Calculations on a titanium-on-zirconium substitution (Ti_Zr) (14-fold site) in MgZr6N (P-1) (on 1 of 18 sublattice sites) with r2SCAN yield a lattice constant a of 5.271 Å, a lattice constant b of 5.840 Å, a lattice constant c of 5.888 Å, a mean distance from the doped site to its nearest neighbour of 2.087 Å and a change in volume per atom of -0.978 %.

With r2SCAN, we obtain for Ti substituting for Nb (site 4 of 4) in TaNbN2 (P3m1) (8.33% Ti) a lattice constant a of 2.958 Å, a lattice constant c of 22.33 Å, a mean distance from the doped site to its 6 nearest neighbours of 2.189 Å and a change in volume per atom of -0.452 %.

Calculations on Ti3Ta3C4Si2 (P-3m1) with r2SCAN yield a lattice constant a of 3.111 Å and a lattice constant c of 17.71 Å.

With r2SCAN, we obtain for YbRu2Ge2 (I4/mmm) a lattice constant a of 4.232 Å and a lattice constant c of 9.885 Å. When YbRu2Ge2 (I4/mmm) is measured, a = 4.21, c = 9.757 Å (tetragonal ThCr2Si2 type, 300 K, X-ray powder diffraction).

Calculations on a selenium-on-carbon substitution (Se_C) in 3R β-CuCNS (with 12.5% selenium) with r2SCAN yield a lattice constant a of 3.820 Å, a lattice constant c of 16.43 Å, a mean distance from the doped site to its nearest neighbour of 1.668 Å and a change in volume per atom of 1.410 %.

With r2SCAN, we obtain for YNi2Cu (R-3m) a lattice constant a of 4.054 Å, a lattice constant c of 13.43 Å, a density of 7.031 g/cm³, a mean distance to the nearest neighbour of 2.450 Å and a shortest distance between two atoms of 2.379 Å.

Calculations on Pb7Bi4Se13 (P-1) with r2SCAN yield a lattice constant a of 4.255 Å, a lattice constant b of 7.405 Å and a lattice constant c of 23.88 Å.

Calculations on a (10-10) slab of V2W (~11 Å thick ({211} of the parent cubic lattice)) with PBEsol yield a lattice constant a of 2.668 Å, a lattice constant b of 4.243 Å, a mean distance to the nearest neighbour of 2.484 Å and a height between the outermost atoms of 9.440 Å.